Calculated properties

* CsLiPbF6 (P312): HSE06 hybrid DFT calculated E_gap 5.61 eV
* triclinic C14H9F3N4O (P-1): HSE06 hybrid DFT calculated E_gap 3.36 eV
* triclinic C18H12CrF6 (P-1): HSE06 hybrid DFT calculated E_gap 2.69 eV
* monoclinic Ho2TbRb3O6 (C2/m): HSE06 hybrid DFT (remark: 4f levels left out) calculated E_gap 5.08 eV
* monoclinic Bi4Te2O16I2Cl2 (Cc): r2SCAN meta-GGA calculated E_gap 3.53 eV
* orthorhombic Ga2InN3 (Cmc21): GW (G₀W₀@r2SCAN) calculated E_gap 2.28 eV
* tetragonal Cd2Cs3Cl7 (I4/mmm): r2SCAN+rVV10 calculated E_gap 3.15 eV; vs measured: Cd2Cs3Cl7 (Ruddlesden-Popper n=2, I4/mmm): optical gap = 4.7 eV (nanostructure, diffuse reflectance UV-vis)
* monoclinic InCuNaBr6 (C2): HSE06 hybrid DFT calculated E_gap 1.92 eV
* triclinic C32H30Cu2N6O6 (P-1): HSE06 hybrid DFT calculated E_gap 3.52 eV
* trigonal CrTlCsCl6 (P312): HSE06 hybrid DFT calculated E_gap 1.00 eV
* rhombohedral BaSeF6 (R-3m): HSE06 hybrid DFT calculated E_gap 5.45 eV
* monoclinic Cu3TiP4O16 (Pm): r2SCAN meta-GGA calculated E_gap 0.29 eV
* trigonal NpPdSrO6 (P-31c): HSE06 hybrid DFT calculated E_gap 2.97 eV
* orthorhombic InCuLa2S5 (Pnma): HSE06 hybrid DFT calculated E_gap 1.84 eV
* rhombohedral Bi2PtSe (R-3m): r2SCAN+rVV10 calculated E_gap 0.00 eV
* triclinic WCrK2N4 (P1): HSE06 hybrid DFT calculated E_gap 1.59 eV